{"formula": "SiZrO4", "sg": "I-4m2", "xc": "DFT-PBE", "computed minimum direct band gap [eV]": 3.467}
{"formula": "ordered Cd₀.₅Zn₀.₅S₀.₅Se₀.₅", "sg": "P3m1, #156", "xc": "GLLB-SC", "computed minimum direct band gap [eV]": 2.417, "observed": "Cd0.5Zn0.5S0.5Se0.5 (wurtzite, P63mc): band gap = 2.43 eV (film, 300 K, optical transmission)"}
{"formula": "ordered Ge₀.₄Si₀.₆", "sg": "R3m, #160", "case": "+3.6% shear strain between [11-20] and [0001]", "xc": "DFT-PBE", "computed minimum direct band gap [eV]": 0.814}
{"formula": "gamma-Si3N4", "sg": "Fd-3m", "xc": "r2SCAN+rVV10", "computed minimum direct band gap [eV]": 3.997, "observed": "band gap = 4.8 eV (c (cubic))"}
{"formula": "LiBaGaP₂", "sg": "I4̄m2, #119", "case": "-1% uniaxial strain along [001]", "xc": "HSE06@PBE", "computed minimum direct band gap [eV]": 1.059}
{"formula": "LaYAl2O6", "sg": "I-42m", "xc": "HSE06@PBE", "computed minimum direct band gap [eV]": 5.439}
{"formula": "Ga₃PSb₂", "sg": "Imm2, #44", "case": "on the lattice of Ga3PAs2", "xc": "DFT-PBEsol", "computed minimum direct band gap [eV]": 0.508}
{"formula": "Ca2OI2", "sg": "Cmmm", "xc": "DFT-HSE06", "computed minimum direct band gap [eV]": 3.086}
{"formula": "ordered In₀.₅Ga₀.₅S", "case": "ultrathin sheet", "xc": "DFT-PBE", "computed minimum direct band gap [eV]": 1.949}
{"formula": "ordered CuGa₀.₅Al₀.₅O₂", "sg": "P3̄m1, #164", "case": "+2.4% biaxial strain in the (10-10) plane", "xc": "rSCAN", "computed minimum direct band gap [eV]": 2.320}
{"formula": "InAlO₃", "sg": "R3c, #161", "xc": "DFT-PBE", "computed minimum direct band gap [eV]": 2.509}
{"formula": "GaAlO3", "sg": "Cm", "case": "at 1.5 GPa", "xc": "PBE+D3(BJ)", "computed minimum direct band gap [eV]": 3.485, "observed": "GaAlO3 (alloy, R-3c): band gap = 6.45 eV (film, XPS energy-loss onset)"}
{"formula": "ordered InSb₀.₁P₀.₃As₀.₆", "sg": "P1, #1", "case": "+3% shear strain between [001] and [100]", "xc": "revTPSS", "remark": "doubtful: the gap is so narrow that the bands may be crossed or inverted", "computed minimum direct band gap [eV]": 0.043}
{"formula": "ordered Sn₀.₅Ge₀.₅S₀.₂₅Se₀.₇₅", "sg": "Pm, #6", "case": "+3% biaxial strain in the (001) plane", "xc": "optB88-vdW", "computed minimum direct band gap [eV]": 1.153}
{"formula": "4H-elemental silicon", "xc": "GW (G0W0@PBE)", "computed minimum direct band gap [eV]": 1.886, "observed": "Si (Fd-3m): smallest direct gap = 3.4 eV (300 K)"}
{"formula": "B3 aluminium antimonide", "case": "on the lattice of GaSb", "xc": "DFT-HSE06", "computed minimum direct band gap [eV]": 2.065, "observed": "unstrained AlSb (zincblende, F-43m): smallest direct gap = 2.39 eV (at zone centre, extrapolated to 0 K)"}